compound; space group; system; method; remark; result; observed
La3SnC; Pm-3m; (310) surface; r2SCAN+rVV10; -; surface energy 1.1 J/m2; -
post-perovskite MgGeO3; -; -; HSE06; -; calculated band gap 4.8 eV; MgGeO3 (Pbca): optical gap = 5.68 eV (polycrystal, 295 K, diffuse reflectance)
Ti4C2O; C2/m; -; r²SCAN; -; bulk modulus 193 GPa; -
La10Se19; P42/n; -; r2SCAN+rVV10; -; net magnetic moment 0.0 μB/atom; -
Sc6BiO12; R-3; -; r²SCAN; the magnetic order is undecided; "largest atomic moment 0.10 μB; magnetisation 0.05 T; size of the spin polarisation at Fermi level 87 %; lead of parallel spins over the best other order 2 meV per magnetic atom"; -
Zr2Tb2O7; Fd-3m; -; HSE06; -; formation energy -3.6 eV/atom; -
Sn8CrCd7Cu16Te16S16; Fmm2; -; r2SCAN+rVV10; -; bulk modulus 61 GPa; -
Zr3PbC; Cmcm; (010) surface; r2SCAN+rVV10; -; work function 4.4 eV; -
CoCu24Ba7O32; Fmm2; -; r2SCAN+U; -; formation energy -1.3 eV/atom; -
CuSn2As3; Imm2; no spin; r2SCAN+rVV10; -; formation energy -0.1 eV/atom; -
AlHg2AgS4; I-42m; -; G0W0 from r2SCAN (with r2SCAN's spin-orbit coupling added); -; "calculated least direct gap by G0W0 with spin-orbit coupling 1.64 eV; calculated excess of the least direct gap over the band gap by G0W0 with spin-orbit coupling 0.02 eV"; -
RbAsO2; Pbcm; -; HSE06; -; calculated band gap 5.2 eV; -
InZnAgSe3; Cm; -; HSE06; -; "calculated least direct gap 0.92 eV; calculated band gap with spin-orbit coupling 0.90 eV"; -
Zr3O2; P63/mmc; no spin; r2SCAN+rVV10; -; volume 14 Å³/atom; -
ordered In0.25Ga1.75O3; P-1; -; HSE06; -; net magnetic moment 0.0 μB/atom; -
α-GaO2H; -; (100)-oriented surface; band alignment in G0W0 (on r2SCAN's bands); -; "ionisation energy by G0W0 9.43 eV; electron affinity by G0W0 at the most stable face 2.98 eV"; -
gamma-V2CoO6; P-1; -; r2SCAN+U; -; "shear modulus 55 GPa; Young's modulus 140 GPa"; -
Rb2In3; I4/mmm; -; r²SCAN; -; calculated band gap 0.3 eV; -
Sr3CaTi4O12; Pm; -; HSE06; -; calculated band gap 3.6 eV; -
NbHf5N6; C2/m; -; r²SCAN; -; volume 11 Å³/atom; -
SiSe; Cmc21; -; HSE06; -; "calculated least direct gap 1.37 eV; calculated band gap with spin-orbit coupling 1.26 eV"; -
ZnNiTe3O8; C2; -; r2SCAN+rVV10; -; "density 5.76 g/cm³; energy above competing phases 1 meV/atom; cohesive energy 4.08 eV/atom"; -
Tb5PbTe4; I4/m; -; r2SCAN+rVV10; -; volume 29 Å³/atom; -
CuInSeS; I212121; neutral Cu vacancy, Cu-rich; r²SCAN; -; formation energy 0.4 eV; -